Computed values

Q: What does MACE-MPA-0 (machine-learned potential) give for ordered W0.125Mo0.875 (#225)?
A: The average volume per atom is 16.4 Å³ per atom.

Q: What does mBJ give for RbAgC2 (#131) (with the lattice vectors of CsAgC2)?
A: The calculated minimum vertical band gap is 3.679 eV.

Q: What does r²SCAN give for CrPt9Au2 (#123) (remark: doubtful)?
A: The single-crystal elastic constant C44 is 69.03 GPa, the Poisson's ratio (Voigt–Reuss–Hill average) is 0.380, the polycrystalline longitudinal sound velocity is 4.031 km/s, the transverse wave speed c_T in a polycrystalline solid is 1.773 km/s and the Debye temperature from elastic wave velocities is 239.2 K.

Q: What does r²SCAN give for Na2ZnSiSe4 (I-42m)?
A: The strong optical absorption onset E_onset at 10 μm⁻¹ is 3.359 eV, the 589 nm reflectivity is 17.99 %, the n(589 nm) is 2.473, the extinction coefficient at 589 nm is 0.039, the n(193 nm) is 2.286 and the extinction coefficient at 193 nm is 1.390.

Q: What does LDA give for Sr3BiO6 (R-3) (+1% uniaxial strain along [0001])?
A: The ΔE vs. the undeformed cell is 0.338 meV/atom and the uniaxial stress (tension positive) is 0.830 GPa.

Q: What does PBEsol give for LiAlS2 (#122)?
A: The average volume per atom is 19.8 Å³ per atom.

Q: What does MS2 give for AgMnSi (P4/nmm)?
A: The density of states within about 0.2 eV of the Fermi energy is 0.349 states/eV per atom, the DOS spin polarization near E_F is -44.33 % and the largest local spin magnetic moment μ_spin is 2.350 μB.

Q: What does PBEsol+DMFT give for Cr3Co (#63)?
A: The largest persistent d-electron local moment in the paramagnet is 0.853 μB, the maximum short-time (τ = 0) d-shell moment is 2.085 μB and the QP mass enhancement is 2.145.

Task: estimate the HSE06 result for Cu5Zn4Ga (#123).
Answer: calculated electronic band gap 0.00 eV

Q: What does rVV10 give for C7H8P4Te (#4)?
A: The calculated minimum vertical band gap is 0.530 eV.

Task: estimate the LDA result for epsilon-TiO.
Answer: density of states within about 0.2 eV of the Fermi energy 0.178 states/eV per atom

Q: What does r²SCAN give for CsPO2 (P3121)?
A: The m_e* is 4.09 m0.

Task: estimate the LDA result for HfZr4In (#123).
Answer: calculated electronic band gap 0.00 eV

Task: estimate the PBEsol result for Ca2BiTaO6 (#38).
Answer: average volume per atom 21.0 Å³ per atom

Task: estimate the GLLB-SC result for Pb2SnO4 (#139).
Answer: calculated electronic band gap 4.00 eV

Q: What does HSE06 give for In4Si3GeO14 (#166)?
A: The ΔE_f is -2.13 eV/atom.

Q: What does PBEsol give for ordered In0.5Al0.5Sb (#160) (+2% biaxial strain parallel to (0001))?
A: The lowest ω_opt(Γ) (< 0 if imaginary) is 39.92 cm⁻¹.

Task: estimate the DD-RSH-CAM result for Zr3Pt2NiSi3 (#156) (with the lattice vectors of Ti3Pt2NiSi3).
Answer: calculated electronic band gap 1.21 eV

Task: estimate the PBEsol result for KAgCl3 (#167) (initialized in the R3c phase) (remark: doubtful: two programs disagree under PBEsol).
Answer: 589 nm reflectivity 20.75 %

Q: What does PBEsol+D3 give for delafossite CuGaO2 ([1-100], [0001] shear strain component = +2.25%)?
A: The calculated electronic band gap is 0.93 eV.
Experimentally, unstrained CuGaO2 (R-3m) has a band gap of 2.55 eV (powder, optical absorption).

Q: What does PET-OMAD-S (machine-learned potential) give for In3Al2As2Sb3 (#8)?
A: The ΔE_f is -0.15 eV/atom.

Q: What does OFR2 give for Sr2In6Cd (#164)?
A: The calculated electronic band gap is 0.00 eV.

Q: What does r²SCAN give for TiAu4 (#62) (+1.5% biaxial strain parallel to (001))?
A: The average volume per atom is 17.3 Å³ per atom.

Q: What does TASK give for C4H6O2Te2 (#2)?
A: The m_e* is 2.91 m0.

Task: estimate the PET-OMAD-S (machine-learned potential) result for Sr2GePtO6 (#225).
Answer: lowest ω_opt(Γ) (< 0 if imaginary) -202.4 cm⁻¹

Q: What does HSE06 give for WIr2Co (#63)?
A: The density of states within about 0.2 eV of the Fermi energy is 0.553 states/eV per atom.

Task: estimate the HSE06 result for BaSr2Lu2O6 (#139) (with the lattice vectors of BaSr2Sc2O6).
Answer: calculated minimum vertical band gap 4.003 eV

Q: What does PBEsol give for Pd2CuSn (#123)?
A: The ΔE_f is -0.40 eV/atom.

Q: What does PBEsol give for CoPt (P4/nmm) (remark: doubtful)?
A: The magnetocrystalline anisotropy energy (positive for an easy axis) is 0.510 meV/atom and the magnetocrystalline anisotropy constant K (K > 0 for an easy axis) is 6.349 MJ/m³.
In experiments on CoPt (L1_0, P4/mmm), the magnetic anisotropy constant is 4.9 MJ/m³ (298 K).

Task: estimate the MACE-MPA-0 (machine-learned potential) result for CsTlZn2Sb2 (#164).
Answer: average volume per atom 34.0 Å³ per atom

Task: estimate the WC result for Pb2HgSe2Te (Cm).
Answer: ΔE_f -0.39 eV/atom

Q: What does MACE-MPA-0 (machine-learned potential) give for Sc2CO (#166)?
A: The average volume per atom is 13.6 Å³ per atom.